Task: estimate the DFT (r2SCAN) result for CoAgInBi (Pmn21).
Answer: E$_{form}$ 0.3 eV/atom

Task: estimate the MS2 result for perovskite SrNbNO$_2$.
Answer: atomic volume 13 A^3/atom

Q: What does hybrid DFT (HSE06) give for Pd$_3$Cu$_2$AgIn$_2$ (R3m) (same cell size and shape as Pd$_3$Au$_2$AgIn$_2$)?
A: The calculated electronic band gap is 0.0 eV.

Q: What does CHGNet 0.3.0 (machine-learned potential) give for MnAl (Pm-3m) (remark: doubtful: the cell is unstable against strain in DFT)?
A: The polycrystalline longitudinal elastic wave velocity v$_l$ is 4.888 km s⁻¹, the v$_t$ (polycrystal) is 2.111 km s⁻¹ and the θ$_D$ from elastic constants is 302.7 K.

Task: estimate the DFT (r2SCAN) result for MoCo$_3$SiGe$_3$ (P1) (pressurized to 5 GPa).
Answer: cell parameter a 4.628 Å, lattice constant b 4.644 Å, unit-cell edge length c 4.654 Å, mass density 8.613 g/cm^3, average distance from each atom to its closest neighbor 2.342 Å and smallest first-neighbour distance of molybdenum 2.426 Å

Task: estimate the DFT (r2SCAN) result for Au$_2$NiSn (R3m).
Answer: atomic volume 18 A^3/atom

Task: estimate the hybrid DFT (HSE06) result for Fr$_4$HgP$_2$ (R$\bar{3}$m).
Answer: calculated direct band gap 1.169 eV and hole effective mass m$_h$* harmonically averaged over directions 0.995 m_e

Task: estimate the DFT (r2SCAN) result for FeSbTe (P2$_1$/c).
Answer: hole effective mass m$_h$* harmonically averaged over directions 0.714 m_e

Task: estimate the evGW0@r²SCAN result for Ag4C4N4Te3S (Pm) (+3% biaxial strain in the (001) plane) (remark: doubtful).
Answer: Im(ñ) at 589 nm 0.000

Task: estimate the HSE06+D3 result for C$_{22}$H$_{18}$B$_2$ (P2$_1$/c) (pressurized to 4 GPa).
Answer: conduction-band effective mass 1.40 m_e

Task: estimate the DFT (LDA) result for Fe$_6$InGaB (P$\bar{6}$) (moments aligned ferromagnetically).
Answer: density of electronic states g(E) within roughly 0.2 eV on either side of the Fermi level 0.860 states/eV per atom, spin polarisation near the Fermi level -43.21 % and maximum site-projected spin moment 2.297 Bohr magnetons

Task: estimate the DFT (PBEsol) result for Sc$_5$Ag$_4$Al (P4/mmm).
Answer: E$_{form}$ -0.3 eV/atom

Q: What does DFT (PBEsol) give for HfVO$_4$ (P4/nmm)?
A: The atomic volume is 10 A^3/atom.

Q: What does r²SCAN+D3(BJ) give for WZr3S4Se2Te2 (P3m1)?
A: The mass density is 5.842 g/cm^3, the average distance from each atom to its closest neighbor is 2.630 Å, the cell parameter a is 3.539 Å, the unit-cell edge length c is 52.36 Å and the ⟨d⟩ from the Zr site to its 6 NNs is 2.702 Å.

Task: estimate the PBEsol+DMFT result for NiCo$_2$Ir$_2$ZnGa$_2$ (P4mm).
Answer: maximum long-time d-shell magnetic moment in the paramagnetic phase 0.535 Bohr magnetons, maximum short-time (τ = 0) d-shell moment 1.468 Bohr magnetons and QP mass enhancement 1.805

Q: What does SCAN give for CsHgScCl$_6$ (P312)?
A: The conduction-band effective mass is 1.07 m_e.

Q: What does LDA+U give for KRbU$_2$O$_6$ (Fm$\bar{3}$m) (under uniaxial strain of +2% in the [111] direction)?
A: The maximum site-projected spin moment is 0.854 Bohr magnetons, the energy relative to the unstrained structure is 2.661 meV atom⁻¹ and the uniaxial stress (+ tensile, − compressive) is 2.727 GPa.

Q: What does DFT (LDA) give for AlNb$_3$ (Immm)?
A: The density of electronic states g(E) within roughly 0.2 eV on either side of the Fermi level is 1.011 states/eV per atom and the ⟨v$_F$⟩ is 3.258 10⁵ m/s.

Q: What does DFT (r2SCAN) give for Cu$_2$MnSnS$_4$ (Fmm2)?
A: The hole effective mass m$_h$* harmonically averaged over directions is 0.385 m_e, the VRH shear modulus G is 25.44 GPa, the VRH-averaged elastic modulus E is 68.37 GPa, the maximum site-projected spin moment is 4.298 Bohr magnetons, the polycrystalline Poisson's ratio ν (Hill average) is 0.344 and the polycrystalline longitudinal elastic wave velocity v$_l$ is 4.935 km s⁻¹.
In the lab, Cu2MnSnS4 (I-42m) shows an ordered moment of 4.28 μB (for Mn, at 2 K, by neutron diffraction, on a single crystal).

Task: estimate the SevenNet-l3i5 (machine-learned potential) result for ScZrNi4Al2 (P-6m2).
Answer: min. optical phonon freq. at Γ (imag. as negative) 98.29 cm-1

Q: What does DFT (PBEsol) give for La$_3$CuSnS$_7$ (P6$_3$)?
A: The E$_{form}$ is -1.6 eV/atom.

Q: What does rVV10 give for Xe (Im$\bar{3}$m)?
A: The energy at which optical absorption first reaches 10 per micrometre is 6.559 eV, the power reflection coefficient at 589 nm is 6.658 %, the index of refraction at 589 nm is 1.696, the Im(ñ) at 589 nm is 0.000, the index of refraction at 193 nm is 2.172 and the Im(ñ) at 193 nm is 0.138.
As measured, Xe (solid, Fm-3m) has a refractive index of 1.49 (at 488 nm, 60 K).

Task: estimate the DFT (PBEsol) result for CeIrAl$_4$Sn$_2$ (P4/mmm).
Answer: magnetic moment 0.1 μB/atom

Task: estimate the DFT (PBEsol) result for NaLi$_2$AcSb$_2$ (P$\bar{3}$m1).
Answer: min. optical phonon freq. at Γ (imag. as negative) 78.33 cm-1